At the r²SCAN level, rhombohedral LuHfFe3Co in R3m, No. 160 shows an energy of formation of -0.20 eV/atom.

When Ta2C (P-3m1) is measured, the formation enthalpy is -200.4 kJ/mol, or -0.6924 eV/atom (powder, 298 K, torsion-effusion CO equilibrium pressures at 1740-1900 K). At the GGA-PBE level, orthorhombic Ta2C in Pnnm, No. 58 shows an energy of formation of -0.58 eV/atom.

At the r²SCAN level, tetragonal Pd2Pb13Bi2 in I4/mmm, No. 139 shows an energy of formation of -0.05 eV/atom.

According to GGA-PBE, half-Heusler VRuSb has an energy of formation of -0.21 eV/atom.

At the r2SCAN+rVV10 level, monoclinic KPdAlBr6 in P21/m, No. 11 shows an energy of formation of -1.12 eV/atom.

According to r2SCAN+U, triclinic V5O6 in P-1, No. 2 has an energy of formation of -2.31 eV/atom.

At the r2SCAN+rVV10 level, P8Cl in C2/m shows an energy of formation of -0.11 eV/atom.

According to r²SCAN, orthorhombic YbMgGe in Pnma, No. 62 has an energy of formation of -0.66 eV/atom.

At the HSE06 level, alpha-SrTa2O6 shows an energy of formation of -3.13 eV/atom.

According to r2SCAN+U, monoclinic Pb4MnO5 in P21/m, No. 11 has an energy of formation of -1.39 eV/atom.

At the r²SCAN level, rhombohedral Y3PS3 in R3c, No. 161 shows an energy of formation of -2.19 eV/atom.

At the r²SCAN level, tetragonal K2BaFe6O11 in P4bm, No. 100 shows an energy of formation of -1.89 eV/atom.

At the r2SCAN+D4 level, Zn2P2Se6 in R-3 shows an energy of formation of -0.39 eV/atom.

According to GGA-PBE, hexagonal ErPdAl has an energy of formation of -0.88 eV/atom.

According to r²SCAN, tetragonal NiPd2Zn in P4/mmm, No. 123 has an energy of formation of -0.26 eV/atom.

According to r2SCAN+rVV10, trigonal OsReCl6 in P-31m, No. 162 has an energy of formation of -0.65 eV/atom.

According to r²SCAN, trigonal Li2EuO2 in P-3m1, No. 164 has an energy of formation of -2.31 eV/atom.

According to r²SCAN, Ta3Ni3Si2B in P-62m has an energy of formation of -0.51 eV/atom.

At the r2SCAN+rVV10 level, RbCuHfTe3 in Cmcm shows an energy of formation of -0.91 eV/atom.

At the r2SCAN+rVV10 level, orthorhombic K2Te3 in Pmmn, No. 59 shows an energy of formation of -0.82 eV/atom.

At the r2SCAN+U+rVV10 level, orthorhombic Mn(OH)Cl in Pmn21, No. 31 shows an energy of formation of -1.55 eV/atom.

At the r²SCAN level, monoclinic Rb5IO6 in Cm, No. 8 shows an energy of formation of -1.30 eV/atom.

At the r²SCAN level, BaYO(BO3) in P-6m2 shows an energy of formation of -3.28 eV/atom.

According to r²SCAN, hexagonal PaPtSn in P-62m, No. 189 has an energy of formation of -0.76 eV/atom.

At the r²SCAN level, orthorhombic BaCaSn in Pnma, No. 62 shows an energy of formation of -0.83 eV/atom.

According to r²SCAN, triclinic BaSi7P10 in P1, No. 1 has an energy of formation of -0.37 eV/atom.

According to GGA-PBE, rhombohedral Li2CaNi6Rh3 in R-3m, No. 166 has an energy of formation of -0.03 eV/atom.

According to r²SCAN, rhombohedral Yb3Pt4 in R-3, No. 148 has an energy of formation of -1.10 eV/atom.

At the r2SCAN+rVV10 level, trigonal YC12I in P3, No. 143 shows an energy of formation of -0.17 eV/atom.

At the r²SCAN level, monoclinic LuHfNbO6 in Pc, No. 7 shows an energy of formation of -3.51 eV/atom.

Measurements on LiBO2 (P21/c) find a formation enthalpy of -1032.2 kJ/mol (298.15 K). At the r2SCAN+rVV10 level, tetragonal LiBO2 shows an energy of formation of -2.60 eV/atom.

At the r2SCAN+U level, orthorhombic NaMnO2 in Cmcm, No. 63 shows an energy of formation of -2.03 eV/atom.